Calculated properties

At the HSE12s level, AsPtSr (P63/mmc) shows a calculated Eg of 0.00 eV. In experiments on AsPtSr (P63/mmc), the band gap is 0 eV (a metal, no gap).